- hexagonal WMoS4 (space group P-6m2, no. 187), +1.2% biaxial strain in the (0001) plane: PBEsol+SOC calculated Eg 0.69 eV [experiment: unstrained WMoS4 (alloy, P63/mmc): band gap = 1.4 eV (photoluminescence at ambient conditions)]
- tetragonal NaInTe2 (space group I4/mcm, no. 140), at 1 GPa: PBE calculated Eg 0.64 eV
- Ge2SbGaTe5 (space group P3m1), +3% biaxial strain in the (0001) plane: r2SCAN+rVV10 calculated Eg 0.00 eV
- tetragonal SnGeO4 (space group I4_1/a, no. 88): PBE0@PBE calculated Eg 3.27 eV
- tetragonal Hf3ZrO8 (space group P-4m2, no. 115), -0.75% biaxial strain in the (100) plane: PBEsol calculated Eg 4.29 eV
- monoclinic Ge3Si13 (space group Cm, no. 8), +2% uniaxial strain along [100], other dimensions held: PBE0@PBE calculated Eg 1.63 eV
- tetragonal ZrVSe4 (space group P4/mmm, no. 123): r²SCAN calculated Eg 0.00 eV
- monoclinic Ta2ZrCN2 (space group Cm, no. 8), on the lattice of Ta2NbCN2: PBE calculated Eg 0.00 eV
- hexagonal tungsten disulphide (space group P6_3/mmc, no. 194), +1.2% uniaxial strain along [11-20]: optB86b-vdW calculated Eg 0.86 eV [experiment: WS2 (layered van der Waals crystal, P63/mmc): band gap = 1.4 eV (300 K, ionic liquid-gated ambipolar transistor transfer curves)]
- triclinic PbGe2Te2Se (space group P1, no. 1): PBEsol calculated Eg 0.54 eV
- ScGaN2 (space group P3m1), at 5 GPa: GW (G0W0@PBE) calculated Eg 3.22 eV
- orthorhombic Sr2HfZrO6 (space group Pmm2, no. 25): PBEsol calculated Eg 3.48 eV
- tetragonal Sr2HfSnO6 (space group P4/mmm, no. 123): B3LYP calculated Eg 5.74 eV
- trigonal InGa2SbAs2 (space group P3m1, no. 156): PBE calculated Eg 0.00 eV
- tetragonal Sr2MoNbO6 (space group P4/mmm, no. 123), on the lattice of Sr2MoVO6: PBEsol+U calculated Eg 0.00 eV
- rhombohedral Sb2SeTe2 (space group R3m, no. 160), +0.5% uniaxial strain along [1-100]: PBE+D3(BJ) calculated Eg 0.17 eV [experiment: unstrained Sb2SeTe2 (R-3m): band gap = 0.34 eV (296 K, optical transmission)]